[vdW-DF-cx] tetragonal Mg3BN3 (space group P4/mmm), +1.5% (001) biaxial strain: volume per atom = 11.0 Å^3/atom [observed: unstrained Mg3BN3 (P63/mmc): volume = 12.46 Å³/atom (diffraction)]
[optB88-vdW] Lu2Sn2O7 (space group Fd-3m): calculated smallest direct gap = 2.929 eV
[SCAN] hexagonal SrAlSn (space group P-6m2): E_form = -0.48 eV atom⁻¹
[OFR2] CaAlLaGa (space group F-43m), on the lattice of CaMgLaGa: N(E) within ~0.2 eV of EF = 0.715 states/eV per atom, average vF = 4.818 10⁵ m/s
[SOGGA] B2 PdIn, +2.25% [111] uniaxial strain, lateral dimensions fixed: N(E) within ~0.2 eV of EF = 0.348 states/eV per atom, average vF = 10.02 10⁵ m/s, E_strained − E_unstrained = 5.479 meV atom⁻¹, longitudinal stress in uniaxial tension (+) or compression (−) = 4.662 GPa
[HSE06 hybrid DFT] chalcopyrite CdSnP2 (space group I-42d): calculated energy gap = 1.18 eV [observed: band gap = 1.17 eV (chalcopyrite, direct, lowest interband transition A)]
[DFT (PBEsol)] orthorhombic AuSi (space group Pnma): lowest optical phonon frequency at Γ (imaginary shown as negative) = 38.49 cm⁻¹
[mBEEF] monoclinic Sc2InYN4 (space group Cm) (remark: doubtful: it includes the strain energy of another functional's geometry): E_form = -1.44 eV atom⁻¹
[r2SCAN meta-GGA] tetragonal MgPtPd2 (space group P4/mmm), +2% (001) biaxial strain: N(E) within ~0.2 eV of EF = 0.876 states/eV per atom, average vF = 3.919 10⁵ m/s, E_strained − E_unstrained = 3.932 meV atom⁻¹, mean in-plane normal stress in the tension-positive convention = 2.204 GPa
[MACE-MPA-0 (machine-learned potential)] hexagonal TiCu3 (space group P63/mmc): G_Hill = 40.58 GPa, Hill-averaged Young's modulus = 110.2 GPa, C11 = 171.3 GPa, C12 = 113.5 GPa, C13 = 88.27 GPa, C33 = 241.7 GPa
[HSE06 hybrid DFT] tetragonal YZrIr2Al (space group I-4m2), -2.4% [001] uniaxial strain: N(E) within ~0.2 eV of EF = 0.627 states/eV per atom, longitudinal stress in uniaxial tension (+) or compression (−) = -3.435 GPa
[r2SCAN meta-GGA] Cd4SSe3 (space group Pmn21): lowest optical phonon frequency at Γ (imaginary shown as negative) = 34.23 cm⁻¹
[HISS] orthorhombic BaCaBeSb2 (space group Cmc21), -0.8% (100) biaxial strain: calculated energy gap = 0.77 eV
[DFT (PBEsol)] tetragonal PdNi2Ga (space group P4/mmm), +0.8% (110) biaxial strain (remark: without LO-TO splitting): maximum zone-center phonon frequency (no LO-TO splitting) = 260 cm⁻¹
[vdW-DF3-opt2] trigonal Ti5S2Se6Te2 (space group P3m1): volume per atom = 22.0 Å^3/atom
[SevenNet-0+D3(BJ) (machine-learned potential)] monoclinic Sr4Sb3AsH4 (space group Cm) (remark: doubtful: it relaxed to a cell whose proportions differ from the given one's by over 8%): Γ-point frequency of the computational cell's topmost phonon branch = 2188 cm⁻¹